Calculated properties

[r2SCANh] Tl2Te (thallium telluride) in C2/c, #15: ΔEf = -0.39 eV atom⁻¹; vs measured: formation enthalpy = -19.2 kcal/mol, or -0.278 eV/atom (298 K)
[B3LYP] Re4Si7 in Cm: ΔEf = -0.28 eV atom⁻¹
[r2SCANh] wurtzite MgTe in P63mc, #186: ΔEf = -1.11 eV atom⁻¹; vs measured: formation enthalpy = -208 kJ/mol (wurtzite (B4), 298 K)
[HSE06+D3] CaC2-type BaO2: ΔEf = -2.06 eV atom⁻¹; vs measured: formation enthalpy = -634.2 kJ/mol, or -2.191 eV/atom (298 K, Kubaschewski thermochemical tables)
[r2SCAN+D3] LaCoGe3 (lanthanum cobalt germanide) in I4mm, #107: ΔEf = -0.60 eV atom⁻¹
[GGA-PBEsol] Lu5Si3 in P63/mcm: ΔEf = -0.74 eV atom⁻¹
[BEEF-vdW] Be3Al2Si6O18 in P6/mcc, #192: ΔEf = -2.83 eV atom⁻¹; vs measured: formation enthalpy = -3.2188 eV/atom (beryl, 298 K)
[r2SCAN+rVV10] CsCl-type ScPd: ΔEf = -0.90 eV atom⁻¹; vs measured: formation enthalpy = -178 kJ/mol (give or take 0.023, by direct synthesis calorimetry)
[LDA] rock-salt PbTe: ΔEf = -0.36 eV atom⁻¹; vs measured: formation enthalpy = -73.2 kJ/mol, or -0.379 eV/atom (B1, 298 K)
[r²SCAN] B11 TiAu in P4/nmm, #129: ΔEf = -0.47 eV atom⁻¹
[GGA-PBE] T′-Nd2CuO4 in I4/mmm: ΔEf = -2.53 eV atom⁻¹
[r2SCAN+D4] CaC2 (calcium carbide) in I4/mmm, #139: ΔEf = -0.12 eV atom⁻¹; vs measured: formation enthalpy = -59.8 kJ/mol (C11, 298 K)
[B3LYP] alpha-Nb2C in Pnma, #62: ΔEf = -0.59 eV atom⁻¹; vs measured: Nb2C (phase not stated): formation enthalpy = -185.8 kJ/mol (298 K)
[BEEF-vdW] foordite (SnNb2O6): ΔEf = -2.39 eV atom⁻¹
[r²SCAN] monoclinic SrCrO4: ΔEf = -2.54 eV atom⁻¹; vs measured: formation enthalpy = -1435 kJ/mol (monoclinic)
[rev-vdW-DF2] LiOH in P4/nmm, #129: ΔEf = -1.62 eV atom⁻¹; vs measured: formation enthalpy = -487.5 kJ/mol (298 K, reaction-solution calorimetry)
[HSE06, corrected for spin-orbit coupling] ferberite (FeWO4) in P2/c: ΔEf = -2.00 eV atom⁻¹; vs measured: formation enthalpy = -1155 kJ/mol (298 K)
[r²SCAN] Fe2CoGa in F-43m: ΔEf = -0.12 eV atom⁻¹
[r²SCAN] intermetallic Cu2MnIn in Fm-3m, #225: ΔEf = -0.06 eV atom⁻¹
[SCAN] L12 PdAu3 in Pm-3m: ΔEf = -0.09 eV atom⁻¹; vs measured: PdAu3 (alloy, Fm-3m): formation enthalpy = -32 kJ/mol, or -0.082 eV/atom (298 K, direct reaction calorimetry)
[r²SCAN] intermetallic Ni2TiAl in Fm-3m, #225: ΔEf = -0.63 eV atom⁻¹
[AM05] Cu3Au-type HfRh3: ΔEf = -0.73 eV atom⁻¹
[optB88-vdW] CsGeI3 in R3m: ΔEf = -0.89 eV atom⁻¹
[B3LYP] columbite CaNb2O6: ΔEf = -3.17 eV atom⁻¹; vs measured: formation enthalpy = -2664 kJ/mol (powder, 298.15 K)